When NaBaYWO<sub>6</sub> (F-43m, no. 216) is calculated with MACE-MPA-0 (machine-learned potential), the cell volume per atom is 15 A^3/atom.

We ran DFT (LDA) on C40 chromium disilicide (P6<sub>2</sub>22, no. 180) (-1.5% biaxial strain parallel to (0001)) and found that its cell volume per atom is 11 A^3/atom. Experiment gives unstrained CrSi2 (P6422) a volume of 12.02 Å³/atom (diffraction).

We ran DFT-r2SCAN on Sc3Cu2Zn (P4/mmm) (-1% uniaxial strain along [110]) and found that its cell volume per atom is 17 A^3/atom.

When MgSc<sub>2</sub>InN (P4/mmm, no. 123) is calculated with DFT-r2SCAN, the cell volume per atom is 17 A^3/atom.

When MgP<sub>2</sub> (I4<sub>1</sub>22, no. 98) is calculated with PET-OMAD-S (machine-learned potential), the cell volume per atom is 21 A^3/atom.

We ran DFT (LDA) on MgScHf<sub>2</sub>N (P4/mmm, no. 123) and found that its cell volume per atom is 17 A^3/atom.

When Mo<sub>2</sub>AuC (R3m, no. 160) is calculated with HSE12s, the cell volume per atom is 14 A^3/atom.

We ran DFT-PBEsol on In<sub>4</sub>Al<sub>4</sub>P<sub>3</sub>As<sub>5</sub> (Cm, no. 8) and found that its cell volume per atom is 24 A^3/atom.

When RbC (P-62m, no. 189) is calculated with AM05, the cell volume per atom is 28 A^3/atom.

We ran HISS on AgCu<sub>2</sub>AsO<sub>4</sub> (I-42m, no. 121) (remark: doubtful: it relaxed to a cell whose proportions differ from the given one's by over 8%) and found that its cell volume per atom is 13 A^3/atom.

When Cd2TeSe (P-4m2) is calculated with DFT-PBEsol, the cell volume per atom is 31 A^3/atom.

We ran DFT-PBEsol on MgGa<sub>2</sub>SnO<sub>6</sub> (R3, no. 146) and found that its cell volume per atom is 10 A^3/atom.

When PbSi<sub>5</sub>C<sub>4</sub>Ge<sub>2</sub> (P3m1, no. 156) is calculated with HSE12s, the cell volume per atom is 15 A^3/atom.

We ran DFT (LDA) on ordered Mg<sub>2</sub>Si<sub>0.5</sub>Ge<sub>0.5</sub> (R-3m, no. 166) and found that its cell volume per atom is 21 A^3/atom.

When CdZn<sub>3</sub>Hg<sub>2</sub>S<sub>5</sub>Se (Cm, no. 8) is calculated with DFT-r2SCAN, the cell volume per atom is 23 A^3/atom.

When Cd2Zn3Se3Te2 (R3m) (+1% biaxial strain in the (11-20) plane) is calculated with HISS+SOC, the cell volume per atom is 28 A^3/atom.

When Ti<sub>2</sub>Ni<sub>3</sub> (C2/m, no. 12) is calculated with DFT-PBEsol, the cell volume per atom is 12 A^3/atom.

When SrZrP<sub>2</sub>O<sub>8</sub> (P-3m1, no. 164) is calculated with DFT-PBEsol, the cell volume per atom is 14 A^3/atom.

We ran DFT-r2SCAN on barium aluminum niobate (Fm-3m, no. 225) and found that its cell volume per atom is 13 A^3/atom.

When Ca<sub>2</sub>MgSe<sub>3</sub> (Immm, no. 71) is calculated with DFT-HSE06, the cell volume per atom is 24 A^3/atom.

We ran MACE-MPA-0 (machine-learned potential) on Hf<sub>4</sub>RhAu (P4/mmm, no. 123) and found that its cell volume per atom is 20 A^3/atom.

We ran r2SCAN+SOC on NbMoN (P4/nmm, no. 129) and found that its cell volume per atom is 12 A^3/atom.

We ran r2SCAN+D3(BJ) on IrSnSe<sub>4</sub> (C2/m, no. 12) (+0.8% biaxial strain parallel to (100)) and found that its cell volume per atom is 23 A^3/atom.

We ran DFT-PBEsol on MgCd<sub>3</sub>S<sub>3</sub>Se (P3m1, no. 156) (+1.2% biaxial strain parallel to (0001)) and found that its cell volume per atom is 25 A^3/atom.

When In<sub>2</sub>Al<sub>5</sub>As<sub>6</sub>Sb (R3m, no. 160) (-1.5% biaxial strain parallel to (0001)) is calculated with DFT-PBEsol, the cell volume per atom is 25 A^3/atom.

When W4Mo3 (R-3m) is calculated with MACE-MPA-0 (machine-learned potential), the cell volume per atom is 16 A^3/atom.

When CdZnSSe (P3m1, no. 156) is calculated with DFT (LDA), the cell volume per atom is 23 A^3/atom.

When ordered Mg<sub>0.25</sub>Hg<sub>0.75</sub>O (P-4m2, no. 115) is calculated with PET-OMAD-S (machine-learned potential), the cell volume per atom is 16 A^3/atom.

We ran DFT-HSE06 on MgZn<sub>3</sub>S<sub>2</sub>Te<sub>2</sub> (C2, no. 5) (uniaxial strain ε = -1.6% along [100]) and found that its cell volume per atom is 25 A^3/atom.

We ran DFT-PBEsol on MgGaAlSe3Te (P1) and found that its cell volume per atom is 27 A^3/atom.

When Li<sub>6</sub>S<sub>2</sub>Se (I4/mmm, no. 139) is calculated with DFT-r2SCAN, the cell volume per atom is 16 A^3/atom.

When Cu2Te (P43212) is calculated with DFT-PBEsol, the cell volume per atom is 18 A^3/atom.